DFT results

With HSE06+D3, we obtain for triclinic C24H18N6 (space group P-1) a calculated band gap of 0.59 eV. Calculations on Hf2ZrGeO8 (space group Cmmm) with M06-SX yield a calculated band gap of 4.69 eV. With HSE03, we obtain for orthorhombic CoRu3 (space group Imm2) a calculated band gap of 0.00 eV. Calculations on tetragonal ULi4O5 (space group I4/m) (+2.25% equibiaxial strain in (001)) with WC yield a calculated band gap of 2.14 eV. Calculations on cubic HgBe3S4 (space group P-43m) (with the lattice vectors of Be3HgSe4) with SCAN yield a calculated band gap of 2.28 eV. Calculations on CoAl7 (space group Fm-3m) with HSE06 yield a calculated band gap of 0.00 eV. With MVS, we obtain for tetragonal VW2O6 (space group P42/mnm) a calculated band gap of 0.00 eV. With PBEsol, we obtain for cubic BiHgBaCs (space group F-43m) (with the lattice vectors of RbBaHgBi) a calculated band gap of 0.49 eV. Calculations on orthorhombic C2F6Br5SeTa (space group Cmc21) with HSE06+D3(BJ) yield a calculated band gap of 3.17 eV. Calculations on triclinic ScGaMgSe2STe (space group P1) (with the lattice vectors of MgGaAlSe2STe) with PBEsol yield a calculated band gap of 1.39 eV. Calculations on cubic YB12 (space group Fm-3m) with r2SCAN+D3(BJ) yield a calculated band gap of 0.00 eV. Experimentally, it has a band gap of 0 eV (a metal, no gap). With r2SCAN+SOC, we obtain for trigonal WHfS2Se2 (space group P-3m1) a calculated band gap of 0.00 eV. Calculations on tetragonal Cu12NbTi2 (space group I4/m) (pressurized to 15 GPa) with HSE06 yield a calculated band gap of 0.00 eV. With r2SCAN, we obtain for monoclinic Fe2RuOsP4 (space group Pm) a calculated band gap of 0.00 eV. With r2SCAN+D3(BJ), we obtain for C26H8F4N4S2 (space group P21/c) a calculated band gap of 0.38 eV. Calculations on tetragonal SnNiCu2 (space group P4/mmm) (-4.5% strain applied along the [110] axis) with rMS-RPBEl yield a calculated band gap of 0.00 eV. Calculations on rhombohedral GaAlO3 (space group R3c) with LDA yield a calculated band gap of 3.96 eV. When GaAlO3 (alloy, R-3c) is measured, the band gap is 6.45 eV (film, XPS energy-loss onset). Calculations on orthorhombic Cr4Ba2As4N (space group Pmmm) (ferromagnetic order) with PBEsol yield a calculated band gap of 0.00 eV. With GW (G₀W₀@r2SCAN), we obtain for BeZnHg3Te5 (space group Pm) (-2% biaxial strain in the (001) plane) a calculated band gap of 0.70 eV. With rMGGAC, we obtain for SrHfN2O8 (space group P-3) a calculated band gap of 4.56 eV. Calculations on rhombohedral GaTlF6 (space group R-3) (+1.5% equibiaxial strain in (0001)) with revM06 yield a calculated band gap of 7.24 eV. Calculations on orthorhombic TaSr2NO3 (space group Immm) (pressurized to 6 GPa) with M11 yield a calculated band gap of 7.03 eV. Calculations on tetragonal Ca4Sb2S (space group I-42d) (+1% (001) biaxial strain, out-of-plane dimension fixed) with HSE12s yield a calculated band gap of 1.75 eV. With MS-PBEl, we obtain for orthorhombic Ag2CuLiCl4 (space group Fmm2) a calculated band gap of 1.39 eV. With optB86b-vdW, we obtain for rhombohedral In2YKCl6 (space group R3) (R3 ordered phase, 100% dissimilar pairs) a calculated band gap of 3.70 eV. With evGW0@r2SCAN, we obtain for rhombohedral SnI3 (space group R-3) a calculated band gap of 3.87 eV. Calculations on cubic Mg6NAsBi2 (space group Fm-3m) with TASK yield a calculated band gap of 1.77 eV. Calculations on BeMg2SeTe2 (space group Imm2) with HSE06 yield a calculated band gap of 2.51 eV. With r2SCAN, we obtain for trigonal Ga2Mn2Si (space group P-3m1) (-3% equibiaxial strain in (0001)) a calculated band gap of 0.00 eV. Calculations on tetragonal GeSe2 (space group I-42d) (-1.5% (110) biaxial strain, out-of-plane dimension fixed) with LDA (remark: doubtful: it relaxed to a cell whose proportions differ from the given one's by over 8%) yield a calculated band gap of 1.03 eV. As measured, unstrained GeSe2 (P21/c) has a band gap of 2.74 eV (at an unstated temperature). Calculations on C18H22Al2O4Se2 (space group P-1) (at 4 GPa) with DD-r2SCANH yield a calculated band gap of 5.82 eV. Calculations on hexagonal AgLiC2 (space group P-6m2) with HSE12 yield a calculated band gap of 2.75 eV.